We ran r2SCAN meta-GGA on the (110) surface plane of IrZrSb (F$\bar{4}$3m) and found that its E$_{vac}$ − E$_{VBM}$ is 4.15 eV.

We ran r2SCAN meta-GGA on the (10-12) surface of BaAgP (P63/mmc) and found that its E$_{vac}$ − E$_{VBM}$ is 3.04 eV.

We ran r2SCAN meta-GGA on the (101) surface plane of BaBS$_3$ (P2$_1$/c) and found that its E$_{vac}$ − E$_{VBM}$ is 5.37 eV.

When the (010) surface of MnNb2O6 (Pbcn) is calculated with r2SCAN meta-GGA, the E$_{vac}$ − E$_{VBM}$ is 5.78 eV.

When the (001) surface plane of BiLaOS$_2$ (P4/nmm) is calculated with r2SCAN+rVV10, the E$_{vac}$ − E$_{VBM}$ is 5.31 eV.

When the (21-34) surface of Ho3ScO6 (R-3) is calculated with r2SCAN+rVV10 (remark: 4f levels left out), the E$_{vac}$ − E$_{VBM}$ is 5.01 eV.

We ran r2SCAN+rVV10 on the (10$\bar{2}$) surface plane of Rb$_3$BS$_3$ (P2$_1$/c) and found that its E$_{vac}$ − E$_{VBM}$ is 3.62 eV.

When the (110) surface plane of PbNaCsO$_3$ (C2/c) is calculated with r2SCAN+rVV10, the E$_{vac}$ − E$_{VBM}$ is 4.27 eV.

When the (001) surface of bridgmanite (MgSiO3) (Pnma) is calculated with r2SCAN+U, the E$_{vac}$ − E$_{VBM}$ is 6.82 eV.

When the (041) surface plane of SnSr$_2$S$_5$ (P2$_1$2$_1$2) is calculated with r2SCAN meta-GGA, the E$_{vac}$ − E$_{VBM}$ is 4.26 eV.

When the (10$\bar{1}$4) surface plane of SrZnC$_2$O$_6$ (R$\bar{3}$) is calculated with r2SCAN+rVV10, the E$_{vac}$ − E$_{VBM}$ is 6.17 eV.

When the (010) surface of LiSi3P3 (Pbam) is calculated with r2SCAN meta-GGA, the E$_{vac}$ − E$_{VBM}$ is 5.29 eV.

We ran r2SCAN+U on the (110) surface plane of schafarzikite-type NiSb$_2$O$_4$ and found that its E$_{vac}$ − E$_{VBM}$ is 6.21 eV.

When the (001) surface of Ba4Bi2O (I4/mmm) is calculated with r2SCAN+rVV10, the E$_{vac}$ − E$_{VBM}$ is 3.07 eV.

We ran r2SCAN meta-GGA on the (101) surface of K2GeSe3 (P-1) and found that its E$_{vac}$ − E$_{VBM}$ is 4.91 eV.

When the (001) surface plane of MgCaSi (P4/nmm) is calculated with r2SCAN meta-GGA, the E$_{vac}$ − E$_{VBM}$ is 2.17 eV.

We ran r2SCAN+rVV10 on the (001) surface plane of ZrHf$_2$N$_4$ (Pnma) and found that its E$_{vac}$ − E$_{VBM}$ is 5.37 eV.

When the (011) surface plane of Cs$_2$S$_2$ (Immm) is calculated with r2SCAN meta-GGA, the E$_{vac}$ − E$_{VBM}$ is 2.95 eV.

When SnSe (orthorhombic (GeS-type, Pnma)) is measured, the ionisation energy is 4.92 eV ((100) face, XPS secondary cut-off). We ran r2SCAN+rVV10 on the (010) surface plane of β-SnSe and found that its E$_{vac}$ − E$_{VBM}$ is 4.42 eV.

When the (110) surface plane of Al$_2$SiTe (I$\bar{4}$2d) is calculated with r2SCAN meta-GGA, the E$_{vac}$ − E$_{VBM}$ is 5.14 eV.

When the (21-31) surface of Lu3AlO6 (R-3) is calculated with r2SCAN meta-GGA, the E$_{vac}$ − E$_{VBM}$ is 5.41 eV.

When the (11-1) surface of CsCoF6 (R-3m) is calculated with r2SCAN meta-GGA, the E$_{vac}$ − E$_{VBM}$ is 8.85 eV.

We ran r2SCAN meta-GGA on the (11$\bar{2}$0) surface plane of GaSiO$_3$ (P$\bar{3}$1m) and found that its E$_{vac}$ − E$_{VBM}$ is 6.32 eV.

We ran r2SCAN meta-GGA on the (0001) surface plane of Al$_2$CS (R$\bar{3}$m) and found that its E$_{vac}$ − E$_{VBM}$ is 6.10 eV.

We ran r2SCAN meta-GGA on the (10$\bar{1}$2) surface plane of CdAs$_2$O$_6$ (P$\bar{3}$1m) and found that its E$_{vac}$ − E$_{VBM}$ is 7.63 eV.

We ran r2SCAN meta-GGA on the (110) surface plane of CuLiO (I4/mmm) and found that its E$_{vac}$ − E$_{VBM}$ is 3.86 eV.

We ran r2SCAN+rVV10 on the (10-14) surface of CaAl2As2 (R-3m) and found that its E$_{vac}$ − E$_{VBM}$ is 3.54 eV.

When the (001) surface plane of SnAlCuS$_4$ (Imma) is calculated with r2SCAN meta-GGA, the E$_{vac}$ − E$_{VBM}$ is 5.90 eV.

When the (001) surface plane of AlNaP (C2/m) is calculated with r2SCAN meta-GGA, the E$_{vac}$ − E$_{VBM}$ is 2.54 eV.

We ran r2SCAN+rVV10 on the (010) surface plane of InAsTe$_3$ (Cmc2$_1$) and found that its E$_{vac}$ − E$_{VBM}$ is 5.29 eV.

We ran r2SCAN+rVV10 on the (01$\bar{1}$2) surface plane of SnZnF$_6$ (R$\bar{3}$) and found that its E$_{vac}$ − E$_{VBM}$ is 10.27 eV.

We ran r2SCAN+rVV10 on the (110) surface plane of α-ZnP$_2$O$_6$ and found that its E$_{vac}$ − E$_{VBM}$ is 8.15 eV.